[LDA] In2SeS (#186), 2D slab, 3 layers thick (remark: doubtful): ionization potential = 6.13 eV
[r²SCAN+D4] ZnHgSSe (#156), (11-20) face, 10.1 Å slab: ionization potential = 5.74 eV
[GGA-PBE] WS2 (#194), 2D slab, 3 layers thick: ionization potential = 5.00 eV [experimental value: WS2 (R3m): ionisation energy 5.74 eV (film, 1 layer)]
[GGA-PBEsol] AlAs, (10-10) thin film, about 14 Å thick, with nitrogen in place of the outermost arsenic: ionization potential = 4.82 eV
[GGA-PBE] HfGeO4 (I41/a), (001) surface, 10.6 Å film: ionization potential = 7.55 eV
[GGA-PBEsol] rutile TiO2 (#136), (101) face, 12.5 Å slab: ionization potential = 6.64 eV [experimental value: TiO2 (P42/mnm): ionisation energy 8 eV ((110) face)]
[LDA] Bi3SbTe6 (#8), 2D slab, 1L nanosheet: ionization potential = 5.49 eV
[LDA] Bi3SbSeTe5 (#8), (010) face, 4.3 Å slab: ionization potential = 4.82 eV
[HSE06@PBE] chalcopyrite SnZnP2 (#122), (110) face, 4.0 Å slab: ionization potential = 5.82 eV [experimental value: SnZnP2 (I-42d): ionisation energy 5.2 eV]
[revPBE] BN (#42), 2D slab, 1L nanosheet: ionization potential = 5.74 eV
[LDA] CdSe, (10-10) thin film, about 11 Å thick, with sulfur in place of the outermost selenium: ionization potential = 5.97 eV
[GGA-PBE] Pb3S2Se (#164), (11-20) face, 4.3 Å slab: ionization potential = 4.81 eV